Formula & Space group & measured & Functional & Result \\
\hline
BaIn2Sn8 & C2/m & - & r2SCAN & density of states at the Fermi energy 0.41 per eV per atom \\
La₄Ir₃Ga & Pmm2, orthorhombic & - & r2SCAN & L* 79; CIELAB a* 0.00; b* coordinate in CIELAB colour space 1; metric chroma C*_ab 1 \\
Ni5Zn2GaB2 & P4/mbm & - & r2SCAN & ħω_p (intraband, unscreened) 3.91 eV; lowest principal unscreened plasma frequency 3.15 eV; ħω of the lowest plasmon 15.55 eV; Q_LSP (−ε′/ε″) at 633 nm 0.40; solar absorptance of an opaque sample 39 %; T_vis of a 10 nm film 33 % \\
Sr₂BiTaO₆ & C2/m, monoclinic & - & r2SCAN & rigidity modulus 53.4 GPa; tensile modulus 142 GPa; Poisson's ratio 0.33; calculated density 7.43 g/cm^3; bulk modulus B 138 GPa; universal anisotropy index (5G_V/G_R + K_V/K_R − 6) 1.2 \\
CrTiN & P4/nmm, tetragonal & - & r2SCAN & EFG V_zz (Cr) -2.83 ×10²¹ V/m²; asymmetry parameter η of the Cr EFG tensor 0.00; Cr quadrupolar coupling magnitude 10.3 MHz; highest NQR transition frequency for Cr 5.13 MHz; EFG V_zz (Ti) 0.65 ×10²¹ V/m²; asymmetry parameter η of the Ti EFG tensor 0.00 \\
Sr₂Cu₄Al₅ & Fmmm, orthorhombic & - & r2SCAN & rigidity modulus 36.0 GPa; tensile modulus 91.4 GPa; Poisson's ratio 0.27; calculated density 4.48 g/cm^3; bulk modulus B 62.8 GPa; universal anisotropy index (5G_V/G_R + K_V/K_R − 6) 2.0 \\
Hg₂NiTeO₆ & R-3, rhombohedral & - & r²SCAN+U & 5d orbital population per Hg atom (occupied states) 9.9; occupied Hg 5d band centre relative to the VBM -4.84 eV; 3d orbital population per Ni atom (occupied states) 8.2; occupied Ni 3d band centre relative to the VBM -2.80 eV; 5s orbital population per Te atom (occupied states) 0.7; occupied Te 5s band centre relative to the VBM -9.88 eV \\
Zn₂TiO₄ & C2/m, monoclinic & - & r2SCAN & C44 73.2 GPa; C55 78.6 GPa; C66 37.9 GPa; C15 -79.2 GPa; C25 -42.9 GPa; C35 -79.3 GPa \\
YAu₂Ga₂ & I4/mmm, tetragonal & - & r2SCAN & maximum ρλ over the transport axes 16.7 ×10⁻¹⁶ Ω m² \\
Pd4CuBi & C2/m & - & r2SCAN & L* 81; CIELAB a* 1; b* coordinate in CIELAB colour space 2; metric chroma C*_ab 3 \\
MgPd₄Bi & C2/m, monoclinic & - & r2SCAN & plasma frequency 5.33 eV; rms Fermi velocity ⟨v_F²⟩^(1/2) 6.37 ×10⁵ m/s; ρλ 11.8 ×10⁻¹⁶ Ω m²; smallest principal plasma frequency 4.75 eV; maximum plasma frequency 5.86 eV; ρλ product along the best axis 10.1 ×10⁻¹⁶ Ω m² \\
Ru2GaSn & Fm-3m & - & r2SCAN & nearest-neighbour Ru–Ga distance 2.69 Å; nearest-neighbour Ru–Sn distance 2.69 Å \\
BaCa & P4/nmm & - & r2SCAN & first-neighbor distance r(Ca–Ca) 3.81 Å; nearest-neighbour Ba–Ca distance 4.17 Å \\
tetragonal antiperovskite Cr₃AsN & - & - & r2SCAN & average Bader volume of Cr 10.2 Å³; average Bader volume of As 19.2 Å³; average Bader volume of N 9.8 Å³ \\
Ti₂Pd₂Au & Cmcm, orthorhombic & - & r2SCAN & average Bader charge of Ti 1.54 e; average Bader charge of Pd -0.85 e; average Bader charge of Au -1.37 e \\
NaCl·2H₂O & P2₁/c, monoclinic & - & HSE06 & computed E_gap 6.63 eV \\
In₂TiO₃ & Pnma, orthorhombic & - & r²SCAN+U shifted to the HSE06 gap & computed onset energy in excess of the band gap E_g 0.20 eV; E_onset (direct absorption, α = 10/μm) 2.39 eV; direct-transition absorption coefficient α(589 nm) 3.6 per μm; ideal solar cell efficiency η (thickness L = 0.5 μm, direct absorption) 23.7 % \\
LiAlO2 & I41/amd & LiAlO2 (P41212): quadrupole coupling = 3.33 MHz (for Al, for ²⁷Al, by nuclear magnetic resonance, on a single crystal) & r2SCAN & Al quadrupolar coupling magnitude 5.97 MHz; highest NQR transition frequency for Al 1.79 MHz; EFG V_zz (O) -4.13 ×10²¹ V/m²; asymmetry parameter η of the O EFG tensor 0.62; O quadrupolar coupling magnitude 2.55 MHz; highest NQR transition frequency for O 0.719 MHz \\
CaLaAsTe & R3m, rhombohedral & - & r²SCAN+rVV10 & rigidity modulus 33.0 GPa; tensile modulus 81.9 GPa; Poisson's ratio 0.24; calculated density 5.14 g/cm^3; bulk modulus B 52.6 GPa; universal anisotropy index (5G_V/G_R + K_V/K_R − 6) 0.54 \\
Sr₂FeZrO₆ & Fm-3m, cubic & - & r²SCAN+U & imaginary part of the dielectric constant due to interband transitions at 3 eV 0.64; imaginary part of the dielectric constant due to interband transitions at 5 eV 1.6 \\
BaCaIr₂N₂ & P-4m2, tetragonal & - & r2SCAN & rigidity modulus 55.7 GPa; tensile modulus 145 GPa; Poisson's ratio 0.30; calculated density 8.81 g/cm^3; bulk modulus B 107 GPa; universal anisotropy index (5G_V/G_R + K_V/K_R − 6) 3.4 \\
LiCdCl₃ & P2₁/m, monoclinic & - & r²SCAN+rVV10 & electron effective mass for density of states calculations 0.45 m₀; effective density of states at the conduction band edge at 300 K 7.7e+18 cm^-3; ΔE to next CB 0.87 eV; hole mass 3.5 m₀; m_dh* 7.9 m₀; hole effective density of states (Nv) at 300 K 5.5e+20 cm^-3 \\
Sn₄TeSe₃ & Pm, monoclinic & - & r²SCAN+rVV10 & volume-normalized absorption cross section of a small nanosphere in water (400–700 nm) 9.1 μm²/μm³; volume-normalized absorption cross section of a small nanosphere in water (700–1350 nm) 1.9 μm²/μm³ \\
Na3Cr2P3S12 & P21/c & - & r2SCAN & nearest-neighbour P–S distance 1.98 Å; nearest-neighbour Cr–S distance 2.38 Å; nearest-neighbour Na–S distance 2.87 Å \\
Ca₃Ga₂ & C2/c, monoclinic & - & r2SCAN & width of the energy range where the principal components of Re ε differ in sign 0.00 eV; mean imaginary dielectric constant ε₂ due to interband transitions at wavelengths of 800 to 2500 nm 29 \\
Sc₂(SeO₃)(SeO₄)(TeO₃) & P2₁/c, monoclinic & - & r²SCAN shifted to the HSE06 gap & RI (λ = 589 nm, ⊥ ab plane) 1.80; index of refraction along b at a wavelength of 589 nm 1.91; refractive index along the a axis at 589 nm 1.92 \\
RbRa2Fe2F9 & P1 & - & HSE06 & largest sphere-integrated Fe moment magnitude 3.41 μ_B \\
Li₃PaV₂S₆ & C2/m, monoclinic & - & r2SCAN & effective mass of holes in the [101] direction 7.7 m₀; hole effective mass along [010] 15 m₀; effective mass of holes at an angle of 4° to [10−1] 17 m₀ \\
Ti₃Pd₁₂Ag & P4/mmm, tetragonal & - & r2SCAN & 3d orbital population per Ti atom (occupied states) 2.6; Ti 3d-band center vs. E_F (occupied states) -2.56 eV; 4d orbital population per Pd atom (occupied states) 9.3; Pd 4d-band center vs. E_F (occupied states) -2.94 eV; 4d orbital population per Ag atom (occupied states) 9.8; Ag 4d-band center vs. E_F (occupied states) -4.21 eV \\
ScIn₂ & Cmmm, orthorhombic & - & r2SCAN & volume-normalized absorption cross section of a small nanosphere in water (400–700 nm) 14 μm²/μm³; volume-normalized absorption cross section of a small nanosphere in water (700–1350 nm) 4.5 μm²/μm³ \\
Pt₂Bi₃Sb & P2₁, monoclinic & - & r²SCAN+rVV10 & volume per atom 24.7 A^3/atom \\
ScPd₃Cu₂ & Cmmm, orthorhombic & - & r2SCAN & EFG V_zz (Sc) -0.72 ×10²¹ V/m²; asymmetry parameter η of the Sc EFG tensor 0.31; Sc quadrupolar coupling magnitude 3.81 MHz; highest NQR transition frequency for Sc 0.809 MHz \\